We ran DFT (LDA) on a bismuth atom occupying a vanadium lattice site (site 2 of 2) in Mo2V2S3Se5 (Pm, #6) (1 out of 4) (remark: doubtful) and found that its M_tot per cell is 0.564 μ_B. We ran PET-MAD-S 1.6 (machine-learned potential) on TlInAl2Po4 (I422) and found that its V/N is 34.5 Å^3/atom. When P substituting for Te (site 3 of 3) in Hf4S4SeTe3 (P1) (1 in 6) is calculated with MACE-MPA-0 (machine-learned potential) (remark: doubtful: it includes the strain energy of another functional's geometry), the energy of substitution is 0.80 eV. We ran rev-vdW-DF2 on a neutral vacancy on the selenium sublattice (site 2 of 7) in HfSn3SSe7 (P3m1, #156) (36-atom host supercell, chemical potentials taken from the elemental phases) (remark: doubtful) and found that its formation enthalpy is 3.50 eV. We ran DFT-HSE06 on a 2D sheet of CaTlSCl (R3m, #160) (1 ML) (remark: doubtful) and found that its ionization potential is 7.63 eV. When a sheet of WMo4S4Se6 is calculated with WC (remark: doubtful), the ionization potential is 5.71 eV. When a molybdenum atom occupying a tantalum lattice site in a sheet of PtTa2Se6 (1 out of 6) is calculated with r2SCAN+SOC (remark: doubtful), the work function φ is 5.05 eV. We ran r2SCAN+D4 on a cadmium atom occupying a zinc lattice site in Mg3ZnO4 (Imm2, #44) (1 out of 4) and found that its energy of substitution is 1.36 eV. When TiV3Rh4 (I4/mmm, #139) is calculated with RPA@r2SCAN (remark: doubtful: the cell and its end members may not have kept one structure), the mixing energy relative to TiRh and VRh in the P4/mmm structure is 1.998 meV atom⁻¹. We ran DFT-HSE06 on the (11-20) surface of SrNiH6 (R-3m, #166) (7.0 Å slab) and found that its film thickness measured between the outermost atomic centers is 6.778 angstrom and its minimum interatomic distance is 1.478 angstrom. We ran HISS on the (001) surface of BaMgS2 (Pnma, #62) (6.9 Å slab) and found that its ionization potential is 6.77 eV. When Pb substituting for W in WPt2 (Immm) (1 in 9) is calculated with N12, the density of states within about 0.4 eV of the Fermi energy is 0.536 states/eV per atom. We ran DFT-HSE06 on a beryllium atom occupying a gold lattice site in auricupride (AuCu3) (1 out of 8) (remark: doubtful) and found that its density of states within about 0.4 eV of the Fermi energy is 0.238 states/eV per atom. When Pt4Zn3Ga (I4/mmm, #139) is calculated with DFT-PBEsol, the formation energy from the elements is -0.59 eV atom⁻¹. When USi3 (Pm-3m, #221) is calculated with DFT-r2SCAN, the calculated electronic band gap is 0.00 eV. When it is measured, the band gap is 0 eV (a metal, no gap). When a neutral vacancy on the palladium sublattice (next to 2 In, 2 La and 8 Pd) in LaPd6In (P4/mmm, #123) (periodic cell with 32 atoms) is calculated with DFT-HSE06, the calculated gap between the highest occupied and lowest unoccupied levels is 0.000 eV. When LaPtSn2 (P2_1/m, #11) is calculated with vdW-DF-cx, the density of states within about 0.4 eV of the Fermi energy is 0.385 states/eV per atom. We ran DFT-r2SCAN on a neutral vacancy on the zirconium sublattice (site 4 of 4) in HfZr4Nb2N7 (Cm, #8) (42-atom host supercell, chemical potentials taken from the elemental phases) and found that its formation enthalpy is 2.47 eV. When the (110) surface of Ag2GeTe3 (Cmc21) (6.6 Å film) is calculated with DFT-HSE06, the surface energy per unit area is 0.20 J m-2. We ran MACE-MPA-0 (machine-learned potential) on Cu2ZnGa2Se5 (Cm, #8) and found that its V/N is 22.9 Å^3/atom. We ran DFT-HSE06 on a neutral lanthanum antisite on the zirconium site in La2Zr2O5Te2 (I4/mmm, #139) (periodic cell with 33 atoms) and found that its calculated largest Eg near the Fermi energy is 1.697 eV and its calculated gap between the highest occupied and lowest unoccupied levels is 0.000 eV. When Ca substituting for Sr (next to 6 Au and 12 Pd) in Sr2Pd5Au5 (Pmmm) (1 in 4) is calculated with WC (remark: doubtful: it includes the strain energy of another functional's geometry), the energy of substitution is 0.22 eV. We ran DFT-HSE06 on Sc4Rh2CuZn (R-3m, #166) and found that its calculated electronic band gap is 0.00 eV. We ran DFT-PBEsol on a neutral In-on-Al antisite in In3Al2N5 (R-3m) (70-atom cell, from the pure elements) and found that its formation enthalpy is 2.97 eV. When Mo substituting for Mn in MnIr7 (I4/mmm) (1 in 4) is calculated with vdW-DF (remark: doubtful: it includes the strain energy of another functional's geometry), the energy of substitution is -0.47 eV. When the neutral fluorine self-interstitial in Cs2IrFCl5 (I4mm, #107) (36-atom host supercell, chemical potentials taken from the elemental phases) is calculated with DFT-PBEsol, the formation enthalpy is -0.78 eV. When a lead atom occupying an aluminum lattice site in Ta3Al2C (P4_132, #213) (1 out of 8) is calculated with DFT-r2SCAN (remark: doubtful), the energy of substitution is 2.50 eV. When a (100) slab of WIr3 (film thickness ca. 9 Å, {0001} surface in the underlying hexagonal setting) is calculated with DFT-HSE06, the density of states within about 0.2 eV of the Fermi energy is 0.473 states/eV per atom. When Sr2Zr3O8 (C2/m) is calculated with DFT-HSE06, the bulk modulus B is 115 GPa. We ran WC on a neutral vacancy on the calcium sublattice in Ca6GeO8 (Fm-3m, #225) (periodic cell with 30 atoms) and found that its M_tot per cell is 1.995 μ_B and its highest spin magnetic moment among all atomic sites is 0.333 μ_B. We ran DFT-r2SCAN on the (100) surface of GdFe2B2 (I4/mmm, #139) (7.2 Å slab) and found that its density of states within about 0.2 eV of the Fermi energy is 0.441 states/eV per atom, its spin polarization around the Fermi energy is 5.03 % and its highest spin magnetic moment among all atomic sites is 6.992 μ_B. When a neutral tin antisite on the lead site (site 1 of 2) in Pb2CdSnS4 (Pmm2, #25) (32-atom host supercell, chemical potentials taken from the elemental phases) is calculated with DFT-r2SCAN, the formation enthalpy is 0.48 eV.